## ScPdCuNi3 (space group R3m)
DFT-LDA results
mean density of states in a window of roughly ±0.4 eV centred on EF: 1.228 states/eV per atom

## Mo3ReS7Te (space group Pm, monoclinic)
hybrid DFT (HSE06) results
remark: doubtful: the cells may be in different spin or electronic states, so their differences needn't come from the stated change
mean density of states in a window of roughly ±0.4 eV centred on EF: 0.081 states/eV per atom
spin polarization near the Fermi level: 38.53 %
maximum site-projected spin moment: 0.588 Bohr magnetons

## LaRh6Si3Sb (space group P-6m2, hexagonal), neutral rhodium vacancy (4-fold site), 33-site supercell
DFT (r2SCAN) results
mean density of states in a window of roughly ±0.4 eV centred on EF: 0.402 states/eV per atom

## RuCl2Br (space group Cc), neutral Ru vacancy, 32-atom cell
r2SCAN+D3(BJ) results
mean density of states in a window of roughly ±0.4 eV centred on EF: 0.720 states/eV per atom

## Pt8Cu (space group I4/mmm, tetragonal), neutral platinum vacancy (next to 2 Cu and 10 Pt), 27-site supercell
r2SCAN+SOC results
mean density of states in a window of roughly ±0.4 eV centred on EF: 1.139 states/eV per atom

## IrPd3In4 (space group P4/mmm, tetragonal)
r2SCAN+SOC results
mean density of states in a window of roughly ±0.4 eV centred on EF: 0.312 states/eV per atom

## LaFeO3 (space group Imma)
DFT (PBEsol) results
mean density of states in a window of roughly ±0.4 eV centred on EF: 0.552 states/eV per atom
spin polarization near the Fermi level: -62.48 %
maximum site-projected spin moment: 2.493 Bohr magnetons
expt.: LaFeO3 (Pnma): ordered moment 3.77 μB (powder, for Fe, time-of-flight neutron diffraction)

## MgNi4As2 (space group P42/mnm, tetragonal)
hybrid DFT (HSE06) results
mean density of states in a window of roughly ±0.4 eV centred on EF: 0.396 states/eV per atom

## MgLa2Sn8 (space group Cmmm, orthorhombic), antimony atom occupying a tin lattice site (site 2 of 3), sublattice concentration 1/24
HSE12s results
mean density of states in a window of roughly ±0.4 eV centred on EF: 0.459 states/eV per atom

## Sr2Au4Ge3As (space group P-4m2, tetragonal), neutral germanium vacancy (4-fold site), 30-site supercell
r2SCAN+SOC results
mean density of states in a window of roughly ±0.4 eV centred on EF: 0.373 states/eV per atom

## IrRhNi2 (space group P4mm, tetragonal), copper atom occupying a nickel lattice site (next to 4 Ir and 8 Ni), sublattice concentration 1/16
DFT (r2SCAN) results
mean density of states in a window of roughly ±0.4 eV centred on EF: 1.282 states/eV per atom
spin polarization near the Fermi level: -22.54 %
net spin magnetic moment per cell: 11.77 Bohr magnetons
maximum site-projected spin moment: 0.786 Bohr magnetons

## Mg3Y3IrAgCu (space group P3, trigonal), neutral copper antisite on the magnesium site, 27-site supercell
DFT (PBEsol) results
mean density of states in a window of roughly ±0.4 eV centred on EF: 0.739 states/eV per atom

## W2Mo5CrN8 (space group P3m1, trigonal), phosphorus atom occupying a nitrogen lattice site (site 2 of 8), 3.12% P-doped
hybrid DFT (HSE06) results
mean density of states in a window of roughly ±0.4 eV centred on EF: 0.338 states/eV per atom

## HfNbInC (space group P-3m1, trigonal), neutral niobium interstitial, 32-site supercell
r2SCAN+SOC results
mean density of states in a window of roughly ±0.4 eV centred on EF: 0.395 states/eV per atom

## Ti2SbS (space group R3m, rhombohedral), arsenic atom occupying an antimony lattice site, sublattice concentration 1/16
v2-sregTM results
mean density of states in a window of roughly ±0.4 eV centred on EF: 0.711 states/eV per atom

## TiNbWRu (space group Pmmm, orthorhombic), neutral titanium antisite on the niobium site, 32-site supercell
DFT (PBEsol) results
mean density of states in a window of roughly ±0.4 eV centred on EF: 0.632 states/eV per atom